Task: estimate the r²SCAN result for Fe2Co5Ni5 in P4/mmm.
Answer: magnetic moment 1.56 Bohr magnetons per atom

Task: estimate the r²SCAN result for HfAu4 in Pnma.
Answer: magnetic moment 0.00 Bohr magnetons per atom

Task: estimate the r2SCAN+rVV10 result for AgScTe2 in P-42_1m.
Answer: magnetic moment 0.00 Bohr magnetons per atom

Experiment gives Gd2Mo2O7 (cubic pyrochlore, Fd-3m) a saturation moment per atom of 1.436 μB (powder, 2.5 K, magnetisation).
Task: estimate the r2SCAN+U result for Gd2Mo2O7 in I4_1/a.
Answer: magnetic moment 1.64 Bohr magnetons per atom